Simulation summary

Formula	Space group	Case	Method	Remark	Result	expt.
Mg2NbIr	F-43m	(110) surface, 13.5 Å film	r2SCAN	-	mean nearest-neighbour distance 2.681 Å; vertical distance between the film's topmost and bottommost nuclei 13.77 Å; minimum distance between any two atoms 2.549 Å	-
Fr$_{2}$ZnCdSbAs	Cm, no. 8	-	PET-MAD-S 1.6 (machine-learned potential)	-	ΔE$_{f}$ -0.46 eV/atom	-
Ga6TeSe5	P3m1	neutral Ga vacancy (site 5 of 6), 36-atom cell, from the pure elements	LDA	doubtful: it includes the strain energy of another functional's geometry	formation energy 2.48 eV	-
Mg$_{2}$Ga	R32, no. 155	-	AM05	-	calculated energy band gap 0.00 eV	-
Y$_{5}$PtTe$_{4}$	I4/mmm, no. 139	-	r²SCAN+D3(BJ)	-	mean atomic volume 27.9 A^3/atom	-
V$_{2}$ZrCrN$_{4}$	Pmmm, no. 47	-	r2SCAN	-	density of states N(E) averaged over approximately E$_{F}$ ± 0.4 eV 0.487 states/eV per atom; spin polarization near the Fermi level 57.93 %; G$_{VRH}$ 163.6 GPa; VRH Young's modulus 397.3 GPa; maximum atom-resolved spin moment 2.544 μB; ν$_{VRH}$ 0.215	-
NbSe$_{2}$H	R3m, no. 160	-	HSE06+D3	-	G$_{VRH}$ 32.40 GPa; VRH Young's modulus 79.27 GPa; ν$_{VRH}$ 0.223	-
HgZnSTe	P6$_{3}$mc, no. 186	arsenic-on-tellurium substitution, site fraction 1/8	PBEsol	-	ΔE$_{sub}$ 1.10 eV	-
Ti3Co5	Pbam	neutral H interstitial, 32-atom cell, Ti-rich	SOGGA	doubtful: it includes the strain energy of another functional's geometry	formation energy -0.35 eV	-
Rb$_{2}$MgCl$_{2}$I$_{2}$	I4/mmm, no. 139	(100) surface plane, 7.6 Å thick film	PBEsol	-	ionization potential (IP) 5.25 eV	-
nickel monoaluminide (NiAl)	P3m1, no. 156	(11-20) surface plane, 5.4 Å thick film	PBEsol	-	mean nearest-neighbour distance 2.352 Å; vertical distance between the film's topmost and bottommost nuclei 4.332 Å; minimum distance between any two atoms 2.326 Å	-
Au$_{6}$Ag$_{5}$Ge	Immm, no. 71	(001) surface plane, 6.1 Å thick film	PET-OMat-S (machine-learned potential)	-	surface formation energy 0.88 J m⁻²	-
Gd5Se2O10Br3	C2/m	In substituting for Se, 1 in 4	r2SCAN	-	calculated widest gap in the density of states around E$_{F}$ 2.059 eV; calculated gap between the highest occupied and lowest unoccupied levels 1.032 eV	-
Cu$_{5}$In	Cmmm, no. 65	-	r²SCAN+SOC	-	mean atomic volume 13.0 A^3/atom	-
LaPd$_{4}$Se$_{2}$	P4$_{2}$/mnm, no. 136	chlorine-on-selenium substitution, site fraction 1/8	PBEsol	-	density of states N(E) averaged over approximately E$_{F}$ ± 0.4 eV 0.436 states/eV per atom	-
Au$_{5}$In$_{2}$Sb$_{2}$	P-3m1, no. 164	(11-20) surface plane, 8.2 Å thick film	r²SCAN+rVV10	doubtful: it includes the strain energy of another functional's geometry	surface formation energy 0.76 J m⁻²	-
Mg$_{3}$La	P6$_{3}$/mmc, no. 194	(0001) surface plane, 5.2 Å thick film	HSE06	doubtful: it includes the strain energy of another functional's geometry	surface formation energy 0.80 J m⁻²	-
CaYPd$_{6}$	P4/mmm, no. 123	-	r2SCAN	-	density of states N(E) averaged over approximately E$_{F}$ ± 0.4 eV 0.657 states/eV per atom	-
NaLiSeO$_{4}$	I-4, no. 82	(100) surface plane, 13.2 Å thick film	HSEsol	-	ionization potential (IP) 8.74 eV	-
K$_{2}$CuVSe$_{4}$	Fddd, no. 70	(100) surface plane, 6.9 Å thick film	r2SCAN	-	surface formation energy 0.77 J m⁻²	-
Li$_{2}$CaMgBr$_{6}$	R3, no. 146	-	PET-MAD-S 1.6 (machine-learned potential)	-	ΔE$_{f}$ -1.99 eV/atom	-
Cs$_{2}$Li$_{3}$GaO$_{4}$	Ibam, no. 72	sodium-on-lithium substitution (site 2 of 2), site fraction 1/12	r²SCAN+rVV10	-	ΔE$_{sub}$ 1.14 eV	-
SnGe6Si	I-4	C substituting for Ge (site 3 of 3), 1 in 24	MS0	-	calculated widest gap in the density of states around E$_{F}$ 0.288 eV; calculated gap between the highest occupied and lowest unoccupied levels 0.288 eV	-
wurtz-stannite Cu$_{2}$HgSiSe$_{4}$	-	iron-on-silicon substitution, site fraction 1/4	PBEsol	-	net spin magnetisation per cell 4.001 μB; maximum atom-resolved spin moment 3.079 μB	-
Ir$_{5}$Co$_{4}$	I4/mmm, no. 139	neutral nitrogen interstitial defect, cell size N$_{atoms}$ = 27	r2SCAN	not the ground state	maximum change in position of a host atom 0.119 Å	-
TaRh2	-	(001) film, about 12 Å thick, with Ni for the outermost Rh	r2SCAN	-	density of states N(E) averaged over approximately E$_{F}$ ± 0.2 eV 0.510 states/eV per atom	-
Pd$_{2}$AsTe	P-6m2, no. 187	-	HSE06	doubtful	average Fermi velocity 6.891 10⁵ m/s	-
Co2FeSi	Fm-3m	-	AM05	-	density of states N(E) averaged over approximately E$_{F}$ ± 0.4 eV 1.186 states/eV per atom; spin polarization near the Fermi level -66.63 %; maximum atom-resolved spin moment 2.664 μB	ordered moment 2.6 μB (L2_1 full Heusler, for Fe, 300 K, XMCD at L2)
As2Se3	C2/m	Au substituting for As (6-fold site), 1 in 12	PET-OMat-S (machine-learned potential)	doubtful: it includes the strain energy of another functional's geometry	ΔE$_{sub}$ 0.66 eV	-
ZrTi2N3	P-3m1	neutral H interstitial, 48-atom cell, from the pure elements	r2SCAN	-	formation energy 1.81 eV	-
NiCuAl2	P4/mmm	(110) surface, 6.1 Å film	SevenNet-0 (machine-learned potential)	-	surface formation energy 1.05 J m⁻²	-
Hf2TiIrO8	Cmm2	-	PBEsol	doubtful	G$_{VRH}$ 94.12 GPa; VRH Young's modulus 249.5 GPa; ν$_{VRH}$ 0.326; polycrystalline longitudinal sound velocity 6.455 km s⁻¹; transverse elastic wave velocity in the polycrystal 3.282 km s⁻¹; Debye temperature Θ$_{D}$ from the average sound velocity 485.4 K	-